DFT results

Crystal, Space group, System, Functional, Remark, Result, expt.
rhombohedral CuFeMn₂O₆, "R3, No. 146", -, DFT (PBEsol), -, theoretical band gap 0.18 eV, -
tetragonal Cr₆RuIrN₂, "P4/mmm, No. 123", -, r2SCAN meta-GGA, -, theoretical band gap 0.00 eV, -
Si6CGe5, P3m1, at 2 GPa, MACE-MPA-0 (machine-learned potential), -, volume per atom 19.5 Å^3/atom, -
ScGe₂SbS₅, -, 2D sheet, DFT (PBE), doubtful, E_vac − E_CBM 5.53 eV, -
trigonal Ga₆PAs₅, "P3m1, No. 156", -, r2SCAN meta-GGA, -, theoretical Eg^dir 1.029 eV, -
monoclinic AgAl, "Pm, No. 6", (001)-plane biaxial strain: +3%, PET-OMAD-S (machine-learned potential), -, volume per atom 16.5 Å^3/atom, unstrained AgAl (R-3m): volume 17.18 Å³/atom (diffraction)
tetragonal ordered Cd₀.₅Zn₀.₅S, "P4̄m2, No. 115", -, DFT-LDA, -, theoretical Eg^dir 1.243 eV, -
B3 silver chloride, -, +3% strain applied along the [110] axis, DFT (PBE), -, lowest zone-center optical phonon frequency (negative if imaginary) 110.6 cm-1, -
hcp Re, P63/mmc, -, r2SCAN meta-GGA, -, volume per atom 14.7 Å^3/atom, volume 14.71 Å³/atom (diffraction)
SnPtS₃Se, -, "2D sheet, uniaxially strained by +6% along a shortest lattice vector", PBE0@PBE, doubtful, E_vac − E_CBM 4.62 eV, -
MnP-type nickel monosilicide, "Pnma, No. 62", (001)-plane biaxial strain: -3%, DFT-LDA, -, volume per atom 11.1 Å^3/atom, unstrained NiSi (Pnma): volume 12.09 Å³/atom (diffraction)
tetragonal Hf₄CN₃, "I4/mmm, No. 139", under an applied pressure of 4 GPa, r2SCAN meta-GGA, -, average DOS within approximately ±0.2 eV of the Fermi level 0.240 states/eV per atom, -